Simulation summary

| Crystal | Symmetry | Case | Functional | Remark | Result | expt. |
|---|---|---|---|---|---|---|
| monoclinic Zn8S7Se | Pm | - | GGA-PBE | - | lattice constant a 6.705 Å; lattice constant b 3.871 Å; lattice constant c 12.70 Å; density 4.162 g/cm³; mean distance to the nearest neighbour 2.364 Å; β of the conventional cell 90.00 ° | - |
| Sr2BiTaO6 | R-3 | +1% biaxial strain in the (0001) plane | GGA-PBEsol | - | lattice constant a 6.053 Å; lattice constant c 14.07 Å; density 7.378 g/cm³; mean distance to the nearest neighbour 2.135 Å; shortest distance from Ta to its first shell of neighbours 2.001 Å; longest distance from Ta to its first shell of neighbours 2.001 Å | - |
| monoclinic Hf3Zr3SiC2N3 | Cm | +1.6% (001) biaxial strain | GGA-PBEsol | - | lattice constant a 5.882 Å; lattice constant b 10.17 Å; lattice constant c 5.702 Å; density 9.373 g/cm³; mean distance to the nearest neighbour 2.254 Å; shortest distance from C to its first shell of neighbours 2.304 Å | - |
| cubic intermetallic TbNiSn3 | Pm-3m | - | GGA-PBE | - | lattice constant a 6.973 Å | - |
| trigonal lead cadmium sulfide PbCdS2 | P3m1 | at 3 GPa | r²SCAN | - | lattice constant a 4.091 Å; lattice constant c 7.759 Å; density 5.666 g/cm³; mean distance to the nearest neighbour 2.570 Å; shortest distance from S to its first shell of neighbours 2.495 Å; longest distance from S to its first shell of neighbours 2.734 Å | - |
| kesterite-type Cu2ZnSnSe4 | - | +0.75% (001) biaxial strain | GGA-PBEsol | - | lattice constant a 5.701 Å; lattice constant c 11.21 Å; density 5.717 g/cm³; mean distance to the nearest neighbour 2.423 Å; shortest distance from Se to its first shell of neighbours 2.388 Å; longest distance from Se to its first shell of neighbours 2.595 Å | Cu2ZnSnSe4 (tetragonal, I-4): a = 5.695, c = 11.348 Å (single crystal, grown by chemical transport); unstrained Cu2ZnSnSe4 (I-4): density 5.643 g/cm³ (calculated from measured lattice parameters) |
| AuCu3-type YIn3 | - | - | GGA-PBEsol | - | lattice constant a 4.552 Å; density 7.630 g/cm³; mean distance to the nearest neighbour 3.219 Å | a = 4.6 Å (diffraction) |
| TaWS2Se2 | P3m1 | -1.5% biaxial strain in the (0001) plane | PBE+D3(BJ) | - | lattice constant a 3.240 Å; lattice constant c 12.40 Å; density 8.641 g/cm³; mean distance to the nearest neighbour 2.470 Å; shortest distance from S to its first shell of neighbours 2.415 Å; longest distance from S to its first shell of neighbours 2.441 Å | - |
| K2CaZnF6 | P4/mmm | - | GGA-PBEsol | - | lattice constant a 4.285 Å; lattice constant c 8.356 Å; density 3.221 g/cm³; mean distance to the nearest neighbour 2.227 Å | - |
| monoclinic tin tungsten oxide SnWO5 | Pm | at 15 GPa | GGA-PBE | - | lattice constant a 3.652 Å; lattice constant b 3.714 Å; lattice constant c 6.352 Å; density 7.375 g/cm³; mean distance to the nearest neighbour 1.888 Å; shortest distance from O to its first shell of neighbours 1.785 Å | - |
| MnCoC2O6 | R-3 | - | GGA-PBE | - | lattice constant a 4.744 Å; lattice constant c 15.40 Å; density 3.881 g/cm³; mean distance to the nearest neighbour 1.472 Å; shortest distance from O to its first shell of neighbours 1.300 Å; longest distance from O to its first shell of neighbours 1.300 Å | - |
| trigonal Sn4SSe5Te2 | P3m1 | +1% (0001) biaxial strain | PBE+D3(BJ) | - | lattice constant a 3.900 Å; lattice constant c 24.21 Å; density 6.024 g/cm³; mean distance to the nearest neighbour 2.768 Å; shortest distance from Te to its first shell of neighbours 2.928 Å; longest distance from Te to its first shell of neighbours 2.940 Å | - |
| rhombohedral magnesium zinc hafnium oxide MgZnHf2O6 | R3 | - | r²SCAN | - | lattice constant a 5.304 Å; lattice constant c 14.06 Å; density 7.892 g/cm³; mean distance to the nearest neighbour 2.028 Å; shortest distance from Zn to its first shell of neighbours 2.055 Å; longest distance from Zn to its first shell of neighbours 2.292 Å | - |
| rhombohedral InBSb2 | R3m | - | GGA-PBEsol | - | lattice constant a 4.080 Å; lattice constant c 21.28 Å; density 5.993 g/cm³; mean distance to the nearest neighbour 2.426 Å | - |
| rhombohedral lithium tantalum niobium oxide Li2TaNbO6 | R-3 | -2.4% (0001) biaxial strain | GGA-PBEsol | - | lattice constant a 5.042 Å; lattice constant c 13.97 Å; density 6.214 g/cm³; mean distance to the nearest neighbour 1.944 Å; shortest distance from Nb to its first shell of neighbours 1.970 Å; longest distance from Nb to its first shell of neighbours 1.970 Å | - |
| GaAlSb2 | P-4m2 | - | GGA-PBE | - | lattice constant a 4.404 Å; lattice constant c 6.215 Å; density 4.687 g/cm³; mean distance to the nearest neighbour 2.695 Å; shortest distance from Ga to its first shell of neighbours 2.694 Å; longest distance from Ga to its first shell of neighbours 2.694 Å | - |
| orthorhombic CdSeO4 | Cmcm | - | GGA-PBE | - | lattice constant a 5.693 Å; lattice constant b 8.684 Å; lattice constant c 7.369 Å; density 4.656 g/cm³; mean distance to the nearest neighbour 1.767 Å; shortest distance from Cd to its first shell of neighbours 2.261 Å | - |
| Sc4InN5 | Immm | - | r²SCAN | - | lattice constant a 3.219 Å; lattice constant b 4.544 Å; lattice constant c 16.03 Å; density 5.167 g/cm³; mean distance to the nearest neighbour 2.243 Å; shortest distance from N to its first shell of neighbours 2.220 Å | - |
| tetragonal intermetallic RuFe2Pd | P4/mmm | -2.4% (001) biaxial strain | GGA-PBE | doubtful | lattice constant a 2.976 Å; lattice constant c 6.088 Å; density 9.832 g/cm³; mean distance to the nearest neighbour 2.579 Å; shortest distance from Fe to its first shell of neighbours 2.561 Å; longest distance from Fe to its first shell of neighbours 3.169 Å | - |
| rhombohedral gallium aluminum oxide GaAlO3 | R-3 | -1.6% (0001) biaxial strain | GGA-PBE | - | lattice constant a 4.850 Å; lattice constant c 13.53 Å; density 5.231 g/cm³; mean distance to the nearest neighbour 1.881 Å; shortest distance from Ga to its first shell of neighbours 1.918 Å; longest distance from Ga to its first shell of neighbours 2.113 Å | - |
| tetragonal barium aluminum tantalum oxide Ba2AlTaO6 | P4/mmm | - | GGA-PBEsol | - | lattice constant a 3.992 Å; lattice constant c 7.973 Å; density 7.561 g/cm³; mean distance to the nearest neighbour 2.127 Å | - |
| orthorhombic MgPb2S2Se | Imm2 | +0.5% (100) biaxial strain | GGA-PBE | - | lattice constant a 4.032 Å; lattice constant b 5.994 Å; lattice constant c 12.57 Å; density 6.358 g/cm³; mean distance to the nearest neighbour 2.779 Å; shortest distance from Pb to its first shell of neighbours 2.879 Å | - |
| trigonal TaWSe2Te2 | P3m1 | +1.5% (0001) biaxial strain | PBE+D3(BJ) | - | lattice constant a 3.479 Å; lattice constant c 26.31 Å; density 9.370 g/cm³; mean distance to the nearest neighbour 2.654 Å; shortest distance from W to its first shell of neighbours 2.565 Å; longest distance from W to its first shell of neighbours 2.726 Å | - |
| monoclinic iron nickel oxide FeNiO2 | C2/m | - | GGA-PBE | - | lattice constant a 5.359 Å; lattice constant b 2.905 Å; density 6.341 g/cm³; β of the conventional cell 107.1 °; longest distance from O to its first shell of neighbours 2.156 Å | - |
| TiMoN2 | P3m1 | -3% biaxial strain in the (0001) plane | GGA-PBE | - | lattice constant a 2.790 Å; lattice constant c 11.28 Å; density 7.503 g/cm³; mean distance to the nearest neighbour 2.120 Å; shortest distance from Ti to its first shell of neighbours 2.100 Å; longest distance from Ti to its first shell of neighbours 2.161 Å | - |
| rhombohedral PbSiCS | R3m | at 2 GPa | r²SCAN | - | lattice constant a 3.531 Å; lattice constant c 23.54 Å; density 5.475 g/cm³; mean distance to the nearest neighbour 2.016 Å; mean distance from the S site to its 3 nearest neighbours 2.328 Å | - |
| AgAu2Sn | F-43m | - | GGA-PBEsol | - | lattice constant a 6.682 Å; density 13.81 g/cm³; mean distance to the nearest neighbour 2.893 Å | - |
| orthorhombic potassium sodium chloride K3Na2Cl5 | Immm | - | GGA-PBEsol | - | lattice constant a 4.166 Å; lattice constant b 6.053 Å; lattice constant c 21.26 Å; density 2.109 g/cm³; mean distance to the nearest neighbour 2.898 Å; shortest distance from Cl to its first shell of neighbours 2.780 Å | - |
| hexagonal dysprosium nickel arsenide Dy2Ni12As7 | P-6 | - | GGA-PBE | - | lattice constant a 9.343 Å; lattice constant c 3.835 Å | - |
| hexagonal TaSiC2 | P6_3mc | +0.75% (0001) biaxial strain | GGA-PBEsol | - | lattice constant a 3.214 Å; lattice constant c 11.01 Å; density 7.862 g/cm³; mean distance to the nearest neighbour 1.964 Å; shortest distance from Ta to its first shell of neighbours 2.046 Å; longest distance from Ta to its first shell of neighbours 2.148 Å | - |
| GeSi3 | P-6m2 | +1.5% biaxial strain in the (11-20) plane | GGA-PBEsol | - | lattice constant a 3.909 Å; lattice constant c 12.98 Å; density 3.068 g/cm³; mean distance to the nearest neighbour 2.384 Å; shortest distance from Si to its first shell of neighbours 2.376 Å; longest distance from Si to its first shell of neighbours 2.447 Å | - |
| tetragonal platinum silver aluminum arsenide Pt2Ag2AlAs | P4mm | - | GGA-PBEsol | - | lattice constant a 3.983 Å; lattice constant c 6.375 Å; density 11.62 g/cm³; mean distance to the nearest neighbour 2.550 Å; shortest distance from Pt to its first shell of neighbours 2.531 Å; longest distance from Pt to its first shell of neighbours 3.026 Å | - |